Formula & Symmetry & Case & experiment & Functional & Theoretical E_g^dir [eV] \\
\hline
calcium fluoride & Fm-3m & (111)-oriented surface, film 15.9 angstroms in thickness & bulk CaF2 (Fm-3m): smallest direct gap = 12.1 eV (far-UV reflectance) & HSE06@PBE & 8.908 \\
Mg2 O3 Zn1 & P-3m1 & - & - & PBE+D3(BJ) & 3.212 \\
In1 O3 Sc1 & R-3 & (11-20)-oriented surface, film 10.7 angstroms in thickness & - & PBEsol & 2.430 \\
Al1 In1 O3 & R3m & (11-20)-oriented surface, film 8.1 angstroms in thickness & - & HSE06@PBE & 3.176 \\